Simulation summary

[rev-vdW-DF2] SnWSe4 (P2/m): lattice constant a = 5.803 Å, lattice constant b = 3.585 Å, lattice constant c = 6.924 Å, density = 7.139 g/cm³, mean distance to the nearest neighbour = 2.581 Å, β of the conventional cell = 93.09 °
[PBEsol] MnP-type PtSi, under an applied pressure of 12 GPa: lattice constant a = 5.482 Å, lattice constant b = 3.537 Å, lattice constant c = 5.823 Å, density = 13.13 g/cm³, mean distance to the nearest neighbour = 2.404 Å, shortest distance from Si to its first shell of neighbours = 2.404 Å; vs experiment: PtSi (Pnma) at ambient pressure: density = 12.4 g/cm³ (300 K); PtSi (Pnma): a = 5.595, b = 3.603, c = 5.932 Å (diffraction, on the paper's own axes)
[PBE+D3(BJ)] niobium tungsten molybdenum sulfide NbWMo₂S₈ (Imm2, no. 44), (010) in-plane biaxial strain of +3%: lattice constant a = 3.285 Å, lattice constant b = 23.71 Å, lattice constant c = 5.696 Å, density = 5.428 g/cm³, mean distance to the nearest neighbour = 2.429 Å, shortest distance from Nb to its first shell of neighbours = 2.456 Å
[r2SCAN] Mg₂GeSiO₆ (R3, no. 146): lattice constant a = 4.842 Å, lattice constant c = 13.62 Å, density = 4.417 g/cm³, mean distance to the nearest neighbour = 1.847 Å
[r2SCAN] cesium platinum iodide Cs₂PtI₆ (Fm3̄m, no. 225), (111) in-plane biaxial strain of +1.6%: lattice constant a = 11.66 Å, density = 5.127 g/cm³, mean distance to the nearest neighbour = 3.010 Å, shortest distance from Cs to its first shell of neighbours = 4.083 Å, longest distance from Cs to its first shell of neighbours = 4.160 Å, strain normal to the (111) plane = -0.872 %; vs experiment: unstrained Cs2PtI6 (Fm-3m): a = 11.158 Å (diffraction)
[PBEsol] Zn₂SSe (P3m1, no. 156): lattice constant a = 3.882 Å, lattice constant c = 19.08 Å, density = 4.838 g/cm³, mean distance to the nearest neighbour = 2.349 Å, shortest distance from Se to its first shell of neighbours = 2.409 Å, longest distance from Se to its first shell of neighbours = 2.446 Å
[PBEsol] β-Ta (P42/mnm): lattice constant a = 10.13 Å, lattice constant c = 5.286 Å, density = 16.63 g/cm³, mean distance to the nearest neighbour = 2.705 Å, shortest distance from Ta to another atom = 2.635 Å; vs experiment: a = 10.194, c = 5.313 Å (β), density = 16.326 g/cm³ (β)
[PBE] intermetallic Hf₃W₃Ga₂ (R32, no. 155), (0001) in-plane biaxial strain of +0.5%: lattice constant a = 7.462 Å, lattice constant c = 8.924 Å, density = 14.20 g/cm³, mean distance to the nearest neighbour = 2.682 Å, shortest distance from Ga to its first shell of neighbours = 2.863 Å, longest distance from Ga to its first shell of neighbours = 3.024 Å
[PBE] B1 PbSe, (111) in-plane biaxial strain of +2%: lattice constant a = 6.260 Å, density = 7.756 g/cm³, mean distance to the nearest neighbour = 3.130 Å, shortest distance from Se to its first shell of neighbours = 3.130 Å, longest distance from Se to its first shell of neighbours = 3.130 Å, strain normal to the (111) plane = -2.025 %; vs experiment: unstrained PbSe (NaCl type, Fm-3m): a = 6.127 Å (300 K); unstrained PbSe (rock salt, Fm-3m): density = 8.26 g/cm³
[PBE] intermetallic Ni₂AgSn (Fm3̄m, no. 225), (111) in-plane biaxial strain of +2.4%: lattice constant a = 6.259 Å, density = 9.326 g/cm³, mean distance to the nearest neighbour = 2.628 Å, shortest distance from Sn to its first shell of neighbours = 2.618 Å, longest distance from Sn to its first shell of neighbours = 2.741 Å, strain normal to the (111) plane = -1.590 %
[PBE] wurtzite GaP (P6₃mc, no. 186): lattice constant a = 3.883 Å, lattice constant c = 6.397 Å, density = 4.004 g/cm³, mean distance to the nearest neighbour = 2.382 Å; vs experiment: GaP (F-43m): density = 4.14 g/cm³; GaP (P63mc): a = 3.842, c = 6.335 Å (nanostructure, synchrotron X-ray diffraction)
[PBEsol] lanthanum aluminum germanide LaAl₂Ge₂ (P3̄m1, no. 164), (0001) in-plane biaxial strain of +0.75%: lattice constant a = 4.306 Å, lattice constant c = 6.903 Å, density = 5.066 g/cm³, mean distance to the nearest neighbour = 2.671 Å, shortest distance from Al to its first shell of neighbours = 2.563 Å, longest distance from Al to its first shell of neighbours = 2.565 Å; vs experiment: unstrained LaAl2Ge2 (P-3m1): a = 4.297, c = 7.013 Å (diffraction)
[PBE] In₂B₅AlN₈ (P3m1, no. 156), (0001) in-plane biaxial strain of +1%: lattice constant a = 2.890 Å, lattice constant c = 19.58 Å, density = 4.957 g/cm³, mean distance to the nearest neighbour = 1.649 Å, shortest distance from N to its first shell of neighbours = 1.479 Å, longest distance from N to its first shell of neighbours = 1.824 Å
[PBE] Nb5VN3 (Cm), -1.5% biaxial strain in the (001) plane: lattice constant a = 5.158 Å, lattice constant b = 8.982 Å, lattice constant c = 4.990 Å, density = 8.012 g/cm³, mean distance to the nearest neighbour = 2.092 Å, shortest distance from Nb to its first shell of neighbours = 2.117 Å
[PBEsol] TlGaBi2 (P4/mmm), +2% biaxial strain in the (001) plane: lattice constant a = 4.806 Å, lattice constant c = 4.853 Å, density = 10.25 g/cm³, mean distance to the nearest neighbour = 3.398 Å, shortest distance from Tl to its first shell of neighbours = 3.398 Å, longest distance from Tl to its first shell of neighbours = 3.415 Å
[PBEsol] WC-type NbN (P6̄m2, no. 187), under an applied pressure of 3 GPa: lattice constant a = 2.920 Å, lattice constant c = 2.844 Å, density = 8.453 g/cm³, mean distance to the nearest neighbour = 2.206 Å, shortest distance from N to its first shell of neighbours = 2.206 Å, longest distance from N to its first shell of neighbours = 2.206 Å; vs experiment: NbN (WC type, P-6m2) at ambient pressure: a = 2.95, c = 2.772 Å (N-deficient, NbN0.80-NbN0.90); NbN (cubic, Fm-3m) at ambient pressure: density = 8.36 g/cm³ (theoretical (X-ray) density)
[PBEsol] Cs₃Rb₂Br₂I₃ (I4/mmm, no. 139), +0.8% uniaxial deformation along [001]: lattice constant a = 5.189 Å, lattice constant c = 37.01 Å, density = 3.700 g/cm³, mean distance to the nearest neighbour = 3.606 Å, shortest distance from Rb to its first shell of neighbours = 3.537 Å, longest distance from Rb to its first shell of neighbours = 3.827 Å
[PBEsol] hafnium titanium silicide HfTi₂Si₃ (Cmmm, no. 65): lattice constant a = 3.693 Å, lattice constant b = 4.315 Å, lattice constant c = 11.38 Å, density = 6.569 g/cm³, mean distance to the nearest neighbour = 2.623 Å, shortest distance from Ti to its first shell of neighbours = 2.598 Å
[PBE+U] BaCoP₂O₇ (P1̄, no. 2): lattice constant a = 5.370 Å, lattice constant b = 7.555 Å, lattice constant c = 7.661 Å; vs experiment: a = 5.323 Å (diffraction, on the paper's own axes)
[PBEsol] copper indium tin oxide CuInSn₂O₆ (Pmm2, no. 25), +1.2% uniaxial deformation along [001]: lattice constant a = 3.421 Å, lattice constant b = 7.906 Å, lattice constant c = 5.165 Å, density = 6.083 g/cm³, mean distance to the nearest neighbour = 2.004 Å, shortest distance from Sn to its first shell of neighbours = 1.959 Å
[PBEsol] CuAl4 (Ccce) (remark: doubtful: the k-mesh, or the interpolation on it, may be too coarse): lattice constant a = 5.522 Å, lattice constant c = 5.516 Å
[PBE] intermetallic NiAuMg₂ (P4/mmm, no. 123), (110) in-plane biaxial strain of +0.5%: lattice constant a = 4.414 Å, lattice constant c = 3.332 Å, density = 7.783 g/cm³, mean distance to the nearest neighbour = 2.765 Å, shortest distance from Mg to its first shell of neighbours = 2.765 Å, longest distance from Mg to its first shell of neighbours = 3.332 Å
[PBEsol] cadmium zinc sulfide CdZnS₂ (P3m1, no. 156), -1.2% uniaxial deformation along [0001]: lattice constant a = 3.953 Å, lattice constant c = 6.453 Å, density = 4.601 g/cm³, mean distance to the nearest neighbour = 2.368 Å, shortest distance from Cd to its first shell of neighbours = 2.480 Å, longest distance from Cd to its first shell of neighbours = 2.504 Å
[PBE+U] rubidium manganese oxide Rb₂Mn₂O₃ (I2₁3, no. 199): lattice constant a = 8.760 Å
[PBEsol] Li3Ni3AgO8 (R-3m), at 10 GPa: lattice constant a = 5.742 Å, lattice constant c = 13.43 Å, density = 5.622 g/cm³, mean distance to the nearest neighbour = 1.924 Å, shortest distance from Ag to its first shell of neighbours = 2.080 Å, longest distance from Ag to its first shell of neighbours = 2.080 Å
[PBE] chalcopyrite AgAlTe₂, (001) in-plane biaxial strain of +1.6%: lattice constant a = 6.511 Å, lattice constant c = 11.99 Å, density = 5.098 g/cm³, mean distance to the nearest neighbour = 2.708 Å, shortest distance from Te to its first shell of neighbours = 2.667 Å, longest distance from Te to its first shell of neighbours = 2.831 Å; vs experiment: unstrained AgAlTe2 (chalcopyrite, I-42d): a = 6.309, c = 11.85 Å (298 K)
[PBEsol] Mn (Im3̄m, no. 229), under an applied pressure of 6 GPa: lattice constant a = 2.737 Å, density = 8.897 g/cm³, mean distance to the nearest neighbour = 2.370 Å, shortest distance from Mn to another atom = 2.370 Å; vs experiment: Mn (I-43m) at ambient pressure: density = 7.42 g/cm³ (293 K)
[PBEsol] GeSiO₄ (Cmmm, no. 65), -1% uniaxial deformation along [001]: lattice constant a = 6.107 Å, lattice constant b = 6.157 Å, lattice constant c = 2.767 Å, density = 5.258 g/cm³, mean distance to the nearest neighbour = 1.812 Å, shortest distance from O to its first shell of neighbours = 1.796 Å
[PBEsol] CrSi2-type TaGe₂, -1.5% uniaxial deformation along [0001]: lattice constant a = 4.958 Å, lattice constant c = 6.637 Å, density = 11.50 g/cm³, mean distance to the nearest neighbour = 2.629 Å, shortest distance from Ta to its first shell of neighbours = 2.642 Å, longest distance from Ta to its first shell of neighbours = 2.886 Å; vs experiment: unstrained TaGe2 (CrSi2 type, P6222): a = 4.943 Å, density = 11.392 g/cm³ (X-ray density)
[PBE] magnesium zinc oxide MgZn₂O₃ (P3̄m1, no. 164), under an applied pressure of 3 GPa: lattice constant a = 3.031 Å, lattice constant c = 7.402 Å, density = 5.724 g/cm³, mean distance to the nearest neighbour = 2.132 Å, shortest distance from Mg to its first shell of neighbours = 2.112 Å, longest distance from Mg to its first shell of neighbours = 2.112 Å
[PBE] Zn₂SnSe₂Te (P3m1, no. 156), under an applied pressure of 1.5 GPa: lattice constant a = 4.058 Å, lattice constant c = 11.11 Å, density = 5.608 g/cm³, mean distance to the nearest neighbour = 2.600 Å, mean distance from the Zn site to its 6 nearest neighbours = 2.993 Å
[PBE+U] lithium tungsten cobalt oxide Li₂WCo₃O₈ (Cc, no. 9): lattice constant a = 5.868 Å, lattice constant b = 10.33 Å, lattice constant c = 9.778 Å, β of the conventional cell = 90.00 °